First-principles data

Q: What does r2SCAN+rVV10 give for BaSn₂P₂ (barium tin phosphide) (P4₂mc, No. 105)?
A: The cell volume per atom is 30 Å³ per atom.

Task: estimate the DFT-r2SCAN result for BaPt₂O₆ (barium platinum oxide) (P-31m, No. 162).
Answer: cell volume per atom 15 Å³ per atom

Task: estimate the r2SCAN+rVV10 result for Ag₂GeHgSe₄ (Pmn2₁, No. 31).
Answer: cell volume per atom 26 Å³ per atom

Task: estimate the DFT-r2SCAN result for Ti2Ta3Mo4 (P-3m1).
Answer: cell volume per atom 16 Å³ per atom

Q: What does DFT-r2SCAN give for Rh₆CuIn₅ intermetallic (Cmmm, No. 65)?
A: The cell volume per atom is 16 Å³ per atom.

Q: What does DFT-r2SCAN give for Zn₃CrN₄ (zinc chromium nitride) (Pmn2₁, No. 31)?
A: The cell volume per atom is 11 Å³ per atom.

Task: estimate the DFT-r2SCAN result for Li8Fe4O11 (P1).
Answer: cell volume per atom 9 Å³ per atom

Q: What does HSE06+D3 give for Zn₂C₈O₈N₁₂H₂₀BrCl₃ (P1, No. 1)?
A: The cell volume per atom is 10 Å³ per atom.

Q: What does r2SCAN+rVV10 give for MnSTe₄Zn₄ (I-4, No. 82)?
A: The cell volume per atom is 27 Å³ per atom.

Task: estimate the r2SCAN+rVV10 result for ZnAl2Se4 (I-4).
Answer: cell volume per atom 24 Å³ per atom
Experiment gives ZnAl2Se4 (I-4) a volume of 23.58 Å³/atom (diffraction).

Task: estimate the DFT-r2SCAN result for Ba₂ZnO₃ (barium zinc oxide) (C2/c, No. 15).
Answer: cell volume per atom 17 Å³ per atom
As measured, it has a volume of 17.36 Å³/atom (diffraction).

Q: What does DFT-r2SCAN give for Fe₃GaB (iron gallium boride) (C2/m, No. 12)?
A: The cell volume per atom is 11 Å³ per atom.

Task: estimate the DFT-r2SCAN result for cubic N₂Zn₃ (no spin).
Answer: cell volume per atom 11 Å³ per atom

Q: What does r2SCANh give for Ba8MgZn7As8F8 (I-4m2)?
A: The cell volume per atom is 22 Å³ per atom.

Task: estimate the DFT-r2SCAN result for Gd₂PdAl₆Si₄ (gadolinium palladium aluminum silicide) (R-3m, No. 166).
Answer: cell volume per atom 20 Å³ per atom

Q: What does DFT-r2SCAN give for rock-salt BiHo?
A: The cell volume per atom is 31 Å³ per atom.
Experimentally, it has a volume of 30.20 Å³/atom (diffraction).